DFT results

AuO$_{2}$ (space group Fmmm, no. 69) by r²SCAN+rVV10 => calculated bandgap 0.00 eV
InAlSbAs (space group Pmm2, no. 25) by LDA (remark: doubtful: the gap is so narrow that the bands may be crossed or inverted) => calculated bandgap 0.04 eV
CaZnO$_{2}$ (space group P3m1, no. 156), -2% biaxial strain in the (0001) plane by PBE0@PBE => calculated bandgap 4.92 eV
BN (space group Fmm2, no. 42), +3% biaxial strain in the (010) plane by mBJ => calculated bandgap 4.87 eV [lab value: unstrained BN (phase not stated): band gap = 5.9 eV (298 K)]
YSc$_{4}$InN$_{6}$ (space group C2/m, no. 12), +2.4% biaxial strain in the (001) plane, other dimensions held by GGA-PBEsol => calculated bandgap 0.67 eV
α-GaPO4 (space group P3121) by PBE0@PBE => calculated bandgap 7.60 eV [lab value: band gap = 7.1 eV]
rock salt SrTe by GW (G0W0@PBEsol) => calculated bandgap 2.72 eV [lab value: smallest direct gap = 3.6 eV (optical spectroscopy)]
MnNbO$_{2}$S$_{2}$ (space group Pm, no. 6), at 8 GPa by PW91 => calculated bandgap 0.00 eV